* tetragonal CsCuI₂ [P4/nmm, No. 129]: optB86b-vdW formation enthalpy -1.08 eV/atom
* tetragonal CdZnSi₂As₄ [I-4, No. 82], +2% biaxial strain in the (100) plane, other dimensions held: r2SCAN meta-GGA wavenumber of the lowest-lying optical phonon at the Brillouin zone centre (negative if imaginary) 65.99 cm-1
* 3R-NbS2 [R3m]: DFT-LDA mean density of states in a window of roughly ±0.2 eV centred on EF 0.881 states/eV per atom, ⟨vF⟩ 2.557 10⁵ m/s
* Rb4KH5 [R-3m], -1% biaxial strain in the (0001) plane: r2SCAN meta-GGA total (electronic + ionic) dielectric constant 7.3
* Cr3N [P6322], -3% biaxial strain in the (0001) plane: HSE06 hybrid DFT (remark: without LO-TO splitting) maximum zone-center phonon frequency (no LO-TO splitting) 730 cm-1
* Ba2SH2 [P-3m1]: SCAN+rVV10 CBM effective mass 0.69 mₑ
* rhombohedral NaInSeTe [R3m, No. 160]: SCAN0 theoretical smallest direct gap 2.156 eV
* tetragonal Pd₂PtAl [P4/mmm, No. 123]: DFT-LDA V/N 13.9 Å3/atom
* Lu3AgO6 [P-1]: r2SCAN+rVV10 CBM effective mass 1.32 mₑ
* orthorhombic PdP₂O₆ [Pmna, No. 53], +3% uniaxial strain along [100], other dimensions held: r2SCAN meta-GGA energy difference ΔE with respect to the unstrained lattice 5.969 meV/atom, axial stress under uniaxial loading (tensile positive) 4.686 GPa
* rhombohedral Zn₃GaAlSe₆ [R3m, No. 160]: DFT (PBEsol) arithmetic mean of the Voigt and Reuss shear moduli 22.55 GPa, aggregate Young's modulus Y (VRH) 59.81 GPa, second-order elastic constant C11 92.88 GPa, second-order elastic constant C12 47.43 GPa, second-order elastic constant C13 34.16 GPa, second-order elastic constant C33 99.57 GPa
* rhombohedral CdHgZn₅S₇ [R3m, No. 160]: r2SCAN meta-GGA CBM effective mass 0.18 mₑ
* chalcopyrite AgTlSe₂, -2.25% biaxial strain in the (100) plane, other dimensions held: HSE06 hybrid DFT energy difference ΔE with respect to the unstrained lattice 9.339 meV/atom, average in-plane stress (tensile positive) -2.394 GPa
* orthorhombic YNiC₂ [Amm2, No. 38]: DFT (PBEsol) V/N 11.8 Å3/atom
* trigonal ordered Sn₀.₅Ge₀.₅ [P-3m1, No. 164], at 4 GPa: DFT (PBEsol) wavenumber of the lowest-lying optical phonon at the Brillouin zone centre (negative if imaginary) 20.36 cm-1
* Li3InAl2Se6 [I-4]: DD-r2SCANH theoretical energy gap 4.06 eV
* tetragonal BeZnPb₂N₄ [I-4, No. 82]: DFT (PBEsol) formation enthalpy 0.20 eV/atom
* tetragonal Mg₄La [I4/m, No. 87]: DFT (PBEsol) ρ0λ within the basal plane 23.26 10⁻¹⁶ Ω m², bulk resistivity × MFP, c direction 19.75 10⁻¹⁶ Ω m², ν (Hill average) 0.256, longitudinal sound velocity vl (polycrystalline) 4.625 km s⁻¹, polycrystalline transverse sound velocity 2.650 km s⁻¹, Debye temperature from elastic constants 297.4 K
* rhombohedral hafnium(IV) selenide (HfSe₂) [R-3m, No. 166], at 1 GPa: HSE06+D3(BJ) theoretical smallest direct gap 2.177 eV; vs experiment: HfSe2 (1T, P-3m1) at ambient pressure: smallest direct gap = 2.02 eV (reflectivity)
* monoclinic CsKNa₃H₅ [Cm, No. 8]: r2SCAN meta-GGA formation enthalpy -0.22 eV/atom
* orthorhombic In₅GaP₄Sb₂ [C222, No. 21]: r2SCAN meta-GGA V/N 27.6 Å3/atom
* cubic Cs₂KTlCl₆ [Fm-3m, No. 225]: GLLB-SC theoretical energy gap 4.56 eV
* monoclinic LaLuTa₂O₈ [C2, No. 5]: DFT (PBEsol) bulk modulus B 156 GPa
* orthorhombic CuHg₂AlSe₂S₂ [Fmm2, No. 42]: TM V/N 23.3 Å3/atom
* CoTlSi [P21/m]: DFT-LDA wavenumber of the lowest-lying optical phonon at the Brillouin zone centre (negative if imaginary) 57.35 cm-1
* tetragonal SrRhSn [P4/nmm, No. 129], +1% uniaxial strain along [110]: HSE06 hybrid DFT mean density of states in a window of roughly ±0.2 eV centred on EF 0.531 states/eV per atom, energy difference ΔE with respect to the unstrained lattice 1.064 meV/atom, axial stress under uniaxial loading (tensile positive) 1.248 GPa
* hexagonal LaCuO₂ [P6₃/mmc, No. 194]: WC second-order elastic constant C33 215.2 GPa, second-order elastic constant C44 11.42 GPa, ν (Hill average) 0.387
* RbNaTeBr4Cl2 [C2]: HSE12 theoretical energy gap 3.73 eV
* Y4O4I3Br [Cm]: BEEF-vdW V/N 26.9 Å3/atom
* monoclinic ordered WSe₀.₂₅Te₁.₇₅ [Cm, No. 8]: HSE06 hybrid DFT theoretical smallest direct gap 1.260 eV
* YAP (yttrium monoaluminate), -2.4% biaxial strain in the (001) plane, other dimensions held: mBEEF energy difference ΔE with respect to the unstrained lattice 18.89 meV/atom, average in-plane stress (tensile positive) -12.60 GPa
* hexagonal Mo₂Co₃Pt [P-6m2, No. 187]: MACE-MPA-0 (machine-learned potential) arithmetic mean of the Voigt and Reuss shear moduli 61.65 GPa, aggregate Young's modulus Y (VRH) 168.8 GPa, second-order elastic constant C11 320.9 GPa, second-order elastic constant C12 214.9 GPa, second-order elastic constant C13 130.4 GPa, second-order elastic constant C33 342.2 GPa